Calculated properties

LDA run on Ga₈P₅Sb₃ (Pm), neutral P antisite on the Ga site (site 7 of 8), 32-atom supercell, elemental reference states (remark: doubtful: it includes the strain energy of another functional's geometry) finished: E_f = 1.6 eV
rMS-RPBEl run on GaTi₄C₂Se (P6̄m2), (112̄0) surface, slab thickness = 7.8 Å finished: work function = 3.2 eV
PET-OMat-S (machine-learned potential) run on Ru₂MoNb₃ (Cmmm) finished: lowest Γ-point phonon frequency excluding acoustic modes (imaginary reported as negative) = 116.2 cm^-1
HSE run on Te (P3121), Be substituting for Te, 11.1% Be finished: calculated largest energy gap near the Fermi level = 0.560 eV, calculated electronic gap between occupied and empty levels = 0.560 eV [lab value: undoped Te (P3121): band gap = 0.34 eV (crystalline Te)]
SOGGA run on ThCs₂I₆ (P3̄m1), (101̄0) surface, slab thickness = 14.5 Å finished: ionisation energy = 5.6 eV
MACE-MPA-0 (machine-learned potential) run on IrCaO₄ (P2₁/c) (remark: without LO-TO splitting) finished: top zone-centre optical mode = 715 cm^-1
r²SCAN run on Ta5W (P4/mmm), (110) surface, 9.2 Å film (remark: doubtful) finished: electronic density of states near the Fermi level (within about 0.2 eV) = 0.917 states/eV per atom
r²SCAN run on RhBiO₃ (Pnma), (001) surface, slab thickness = 5.3 Å finished: average nearest-neighbor distance ⟨dNN⟩ = 2.025 Å, geometric slab thickness excluding atomic radii = 4.069 Å, shortest interatomic distance = 1.964 Å
r2SCAN+rVV10 run on Al₂Ti₆N (P3̄m1), neutral Al antisite on the Ti site, 27-atom supercell, elemental reference states finished: E_f = 0.3 eV
HSE run on Sn₄Rh₃ (R3̄m), (112̄0) surface, slab thickness = 10.2 Å finished: electronic density of states near the Fermi level (within about 0.2 eV) = 0.414 states/eV per atom
GGA-PBEsol run on GeP (R3m), 2D sheet, 4-layer stack (remark: doubtful) finished: ionisation energy = 4.9 eV
HSE run on Sr4GeS5 (I4), neutral Ge vacancy, 40-atom cell finished: average outward relaxation of the first-neighbor shell around the defect = 1.122 Å, largest displacement of a host atom = 1.122 Å
r²SCAN run on NiMnCo₆Fe₈ (Fmmm) finished: formation enthalpy = -0.2 eV/atom
r²SCAN run on Pt₃Mg₂Si (R3̄m), neutral Mg-site vacancy, 24-atom supercell finished: electronic density of states near the Fermi level (within about 0.4 eV) = 0.264 states/eV per atom
r²SCAN run on Sr₃Na₃P₂Sb (P31m), Si-on-P substitution, 1 of 6 replaced finished: lattice parameter a = 7.856 Å, lattice parameter c = 4.673 Å, average distance from the dopant site to its 9 nearest neighbors = 3.243 Å, relative change in volume per atom = 1.545 %
GGA-PBEsol run on DyCuSb2 (P4/nmm) finished: electronic density of states near the Fermi level (within about 0.4 eV) = 1.360 states/eV per atom, spin polarization near EF = -76.20 %, largest on-site spin moment = 4.667 Bohr magnetons
LDA run on Bi₃ScSe₆ (P2₁/m), (010) surface, slab thickness = 4.0 Å finished: conduction band minimum below the vacuum level = 4.5 eV
HSE run on cubic perovskite TaAgO₃ finished: volume = 12 Å³ per atom [lab value: TaAgO3 (R3c): volume = 12.10 Å³/atom (diffraction)]
GGA-PBEsol run on MnMoNbTa (F4̄3m) finished: volume = 15 Å³ per atom
HSE12 run on TaHf₂Se₆ (R3̄) finished: calculated band gap Eg = 0.0 eV
GGA-PBEsol run on Co (Fm-3m) finished: volume = 10 Å³ per atom [lab value: volume = 11.17 Å³/atom (diffraction)]
rev-vdW-DF2 run on AlGaZn₂Zr₂ (P6̄m2), (112̄0) surface, slab thickness = 8.5 Å (remark: doubtful: it includes the strain energy of another functional's geometry) finished: surface formation energy = 1.8 J/m²
r²SCAN run on SnLa₆P₂Se₃ (P1̄), Te-on-Se substitution (site 1 of 2), 1 of 9 replaced finished: lattice parameter a = 4.391 Å, lattice parameter b = 8.801 Å, lattice parameter c = 9.823 Å, average distance from the dopant site to its 6 nearest neighbors = 3.190 Å, relative change in volume per atom = 1.164 %
r²SCAN run on Cu₃SbTe₄ (Fmm2) finished: volume = 28 Å³ per atom